First-principles data

crystal  symmetry  measured  functional  result
CNiY  P4₂/mmc  -  r²SCAN  heat of formation -0.47 eV/atom
CaF₆K₂Ni  Fm3̄m  -  r²SCAN  maximum atomic magnetic moment μ_max 1.72 μB; μ_0M_s 0.00 T; magnetic energy difference ΔE = E_other − EFM (lowest-energy other order) -1 meV per magnetic atom
ZnBe2O3  Cmcm  -  r²SCANh  magnetization M 0.00 μB per atom
BaF₅Ni  P4₂/mmc  -  r²SCAN+U  heat of formation -2.88 eV/atom
La₂Ni₂Zn₁₅  R3̄m  -  r²SCAN  heat of formation -0.28 eV/atom
ordered Ta₀.₅Nb₀.₅Bi  P2₁/m  -  GGA-PBE  theoretical Eg 0.00 eV
PtV₃  Pm3̄m  PtV3 (Pm-3n): band gap 0 eV (a metal, no gap)  GGA-PBE  theoretical Eg 0.00 eV
AgCoCs₂F₆  I4/mmm  -  r²SCAN+U  theoretical density 5.35 g/cm³; energy above the convex hull of competing phases -26 meV/atom